Computed values

When the (11-20) surface plane of MoRh in P-6m2 (6.9 Å film) is calculated with PBE, the density of states within about 0.2 eV of the Fermi energy is 1.232 states/eV per atom.
We ran r2SCAN on FeCoB in Fmmm and found that its magnetic moment per atom is 1.19 Bohr magnetons per atom.
When the (100) surface plane of rutile SnO<sub>2</sub> in P4<sub>2</sub>/mnm (4.8 Å film) is calculated with HSE06@PBE, the calculated lowest direct bandgap is 3.491 eV. In the lab, bulk SnO2 (P42/mnm) shows a band gap of 3.5 eV (approximate).
We ran LAK on an isolated sheet of 2H beta-GaSe (2 layers) and found that its calculated lowest direct bandgap is 2.371 eV. When bulk GaSe (P63/mmc) is measured, the smallest direct gap is 1.97 eV (powder, diffuse reflectance).
When the (11-20) surface plane of Cd<sub>2</sub>SSe in P3m1 (4.3 Å film) is calculated with PET-OMAD-S+D3(BJ) (machine-learned potential), the specific surface energy is 0.51 J/m^2.
We ran HSE06@PBE on a (001)-oriented film of LiI (about 15 Å thick) and found that its CBM depth below vacuum is 1.36 eV.
We ran PET-MAD-S 1.6 (machine-learned potential) on V<sub>Te</sub><sup>×</sup> (6-fold site) in SnGe<sub>2</sub>SeTe<sub>2</sub> in P3m1 (24-atom cell, from the pure elements) and found that its formation energy is 1.65 eV.
When GeSi<sub>2</sub>N<sub>4</sub> in I-42d is calculated with LDA, the ΔH<sub>f</sub> is -1.09 eV atom⁻¹.
We ran revTPSS on an isolated sheet of Pb<sub>2</sub>SeS (remark: doubtful: the cell and its end members may not have kept one structure) and found that its mixing energy relative to isostructural PbSe and PbS sheets is 9.987 meV atom⁻¹.
We ran LAK on As<sub>S</sub><sup>×</sup> (next to 1 P) in Na<sub>6</sub>AsPS<sub>8</sub> in P-4 (32-atom cell, from the pure elements) (remark: doubtful: it includes the strain energy of another functional's geometry) and found that its formation energy is 2.54 eV.
We ran MACE-MPA-0 (machine-learned potential) on Ti<sub>4</sub>Mo<sub>3</sub>WC<sub>4</sub>N<sub>4</sub> in P3m1 and found that its compression modulus is 301 GPa.
When Fe<sub>Ni</sub> in PtNiSi<sub>2</sub> in Pmn2<sub>1</sub> (1 in 8) is calculated with PET-OMat-S (machine-learned potential), the substitutional energy is -0.02 eV.
When the (10-10) surface plane of 2H-ZnSe (6.9 Å film) is calculated with PBEsol, the specific surface energy is 0.36 J/m^2. In the lab, ZnSe (F-43m) shows a surface energy of 0.6 J/m² ((110) face, fracture energy, fracture experiments).
When In<sub>2</sub>Ga<sub>3</sub>AlSb<sub>2</sub>As<sub>4</sub> in Cm is calculated with PBEsol, the ΔH<sub>f</sub> is -0.20 eV atom⁻¹.
When As<sub>Na</sub><sup>×</sup> in NaZnAs in P4/nmm (24-atom cell, from the pure elements) is calculated with PBEsol, the formation energy is 2.16 eV.
We ran PBE on Ca<sub>3</sub>SiGe<sub>5</sub> in R3 and found that its ΔH<sub>f</sub> is -0.44 eV atom⁻¹.
When V<sub>Zn</sub><sup>×</sup> (site 3 of 3) in Cd<sub>2</sub>Zn<sub>3</sub>S<sub>5</sub> in Cm (30-atom cell) is calculated with PBEsol, the mean radial shift ⟨Δr⟩ of the defect's first neighbours (negative if inward) is -0.035 Å and the maximum change in position of a host atom is 0.262 Å.
When the (11-20) surface plane of HfZrCN in R3m (4.9 Å film) is calculated with PBEsol, the average nearest-neighbor distance ⟨d<sub>NN</sub>⟩ is 2.212 Å, the distance between the top and bottom atomic planes of the slab is 3.300 Å and the shortest interatomic contact is 2.171 Å.
When V<sub>Fe</sub><sup>×</sup> in alpha-FeF<sub>3</sub> (32-atom cell, F-rich) is calculated with r2SCAN (remark: not the ground state; doubtful), the formation energy is -1.31 eV.
We ran PBEsol on HfGe<sub>2</sub>Si<sub>3</sub>N<sub>8</sub> in Pm (remark: doubtful: the cell and its end members may not have kept one structure) and found that its ΔH<sub>mix</sub> relative to Ge<sub>3</sub>Si<sub>3</sub>N<sub>8</sub> (Pm) and Hf<sub>3</sub>Si<sub>3</sub>N<sub>8</sub> (Pm) is 46.80 meV atom⁻¹.
We ran PBEsol on P<sub>C</sub><sup>×</sup> in Ti<sub>3</sub>Mo<sub>3</sub>C<sub>2</sub>P<sub>4</sub> in P-3m1 (48-atom cell) and found that its density of states within about 0.4 eV of the Fermi energy is 0.426 states/eV per atom.
We ran PBEsol on the (001) surface plane of gray tin (Sn) (6.5 Å film, hydrogen-capped) and found that its CBM depth below vacuum is 3.87 eV.
When the (110) surface plane of tetragonal MgF<sub>2</sub> (13.1 Å film) is calculated with PBEsol, the calculated lowest direct bandgap is 5.984 eV. Experiment gives bulk MgF2 (P42/mnm) a band gap of 12.0 eV.
We ran GFN1-xTB (tight binding) on SnPbSi<sub>2</sub>Ge<sub>4</sub> in Cm and found that its Debye temperature from elastic wave velocities is 259.2 K.
We ran PET-OMat-S (machine-learned potential) on the (11-20) surface plane of Sn<sub>2</sub>SiC in R3m (7.7 Å film) and found that its specific surface energy is 0.53 J/m^2.
We ran vdW-DF-cx on a neutral Ti vacancy in alpha-TiNBr in Pmmn (24-atom cell, from the pure elements) (remark: doubtful: it includes the strain energy of another functional's geometry) and found that its formation energy is 10.80 eV.
We ran PBE+D3(BJ) on As<sub>S</sub> (3-fold site) in Sb<sub>2</sub>S<sub>3</sub> in C2/m (1 in 18) and found that its substitutional energy is 1.29 eV.
We ran PBEsol on the (110) surface plane of FeNiB in Fmmm (3.6 Å film) and found that its average nearest-neighbor distance ⟨d<sub>NN</sub>⟩ is 1.963 Å, its distance between the top and bottom atomic planes of the slab is 2.530 Å and its shortest interatomic contact is 1.825 Å.
When Be<sub>4</sub>TeSe<sub>3</sub> in P-43m is calculated with PBEsol, the mean high-frequency relative permittivity is 6.535, the n<sub>avg</sub> (long-wavelength limit, mean over directions) is 2.556 and the linear birefringence (e-ray index minus o-ray index) is 0.000.
When W<sub>3</sub>Mo<sub>2</sub> in Fmmm is calculated with PET-MAD-S 1.6 (machine-learned potential), the average volume per atom is 15.9 Å3/atom.
We ran PBE+D3(BJ) on Mg<sub>Al</sub> (site 1 of 3) in InGa<sub>2</sub>Al<sub>3</sub>N<sub>6</sub> in P3m1 (11.1% Mg) (remark: doubtful: the moment doesn't fit the electron count, so bands are partly filled on this k-mesh) and found that its calculated largest gap near E<sub>F</sub> is 1.537 eV and its calculated occupied-unoccupied gap is 0.000 eV.
When Si substituting for Sb (site 3 of 5) in GaAl4Sb5 in R3m (1 in 20) is calculated with PBE, the calculated occupied-unoccupied gap is 0.000 eV.